C34H20F4O2 (P-1): calculated and measured properties

Volume
- calculated, rVV10: 9.771 Å³/atom
- calculated, r²SCAN+rVV10: 9.62 Å³/atom
- calculated, r²SCAN+D3(BJ): 9.722 Å³/atom
- calculated, PET-MAD-S 1.6+D3(BJ) (machine-learned potential): 9.978 Å³/atom
- calculated, HSE06+D3(BJ): 10.03 Å³/atom
- measured: 10.09 Å³/atom (93 K, diffraction)